ordered In0.75Ga0.25Te (P3m1, #156), -2% biaxial strain in the (0001) plane / PET-OMAD-S+D3(BJ) (machine-learned potential) / volume 30.5 Å³ per atom
cubic CsPbF3 (Pm-3m, #221), +0.5% uniaxial strain along [111] / DFT (PBE) / volume 23.2 Å³ per atom [observed: unstrained CsPbF3 (Pm-3m): volume 22.12 Å³/atom (diffraction)]
LaThRu6B4 (P6/mmm, #191), -3% biaxial strain in the (10-10) plane / DFT (PBEsol) / volume 12.8 Å³ per atom
InS (I4/mcm, #140) / DFT (PBE) / volume 26.4 Å³ per atom [observed: InS (Pnnm): volume 23.29 Å³/atom (diffraction)]
orthorhombic BaTiO3, +1.2% biaxial strain in the (001) plane / MACE-MPA-0 (machine-learned potential) / volume 13.7 Å³ per atom [observed: unstrained BaTiO3 (Amm2): volume 12.87 Å³/atom (diffraction)]
InAl2AsSb2 (P3m1) / DFT (PBE) / volume 29.7 Å³ per atom
rock-salt TaC (Fm-3m, #225) / DFT (PBEsol) / volume 11.0 Å³ per atom [observed: volume 11.04 Å³/atom (diffraction)]
AsSb3Se2Te4 (R3m) / DFT-LDA / volume 28.1 Å³ per atom
Si5Ge2Sn3 (R3m) / DFT (PBEsol) / volume 24.4 Å³ per atom
Rh2Al5 (P6_3/mmc, #194), +0.5% biaxial strain in the (10-10) plane / PET-MAD-S 1.6 (machine-learned potential) / volume 15.2 Å³ per atom
In2GaPAs2 (P3m1, #156), +2% uniaxial strain along [0001] / DFT (PBE) / volume 27.2 Å³ per atom
NaMo6Se8 (R-3, #148), +1.2% biaxial strain in the (0001) plane / GFN1-xTB (tight binding) / volume 20.6 Å³ per atom [observed: unstrained NaMo6Se8 (R-3): volume 20.66 Å³/atom (300 K, diffraction)]
PtSTe (P-6m2) / PBE+D3(BJ) / volume 20.6 Å³ per atom
ordered Zr0.25Ti0.75Si (Cmc2_1, #36), -3% biaxial strain in the (100) plane / r2SCAN meta-GGA / volume 14.9 Å³ per atom
AlSb (F-43m, #216) / SevenNet-l3i5+D3(BJ) (machine-learned potential) / volume 29.2 Å³ per atom [observed: volume 28.86 Å³/atom (diffraction)]
MoCoNiSi6 (I4mm), +3% biaxial strain in the (001) plane / DFT (PBE) / volume 14.4 Å³ per atom